Calculated properties

Within the study of adsorption in HSE06 (starting from r2SCAN's structures), a (100)-oriented surface of Hf1 N4 Zr3 (Pm3̄m) (remark: on one of two sides that nearly tie) is found to have an adsorption energy E_ads of H at the HSE06 level of -0.42 eV, an adsorption energy E_ads of Cl at the HSE06 level of -2.38 eV and an E_ads(H) − E_ads(Cl) (HSE06) of 1.96 eV.
A (100)-oriented surface of Au2 Ga2 La1 (P4/nmm) was studied in r2SCAN, where its WF equals 4.0 eV.
Within r2SCAN, As3 Ca5 Cl1 O12 (P6₃) is found to have a computed minimum vertical gap between the valence and conduction bands of 4.52 eV.
Sc2RuIn (P4/mmm) was studied in PBEsol, where its atomic volume equals 19 Å³ per atom. Measurements on Sc2RuIn (P4/mmm) find a volume of 19.23 Å³/atom (293 K, diffraction).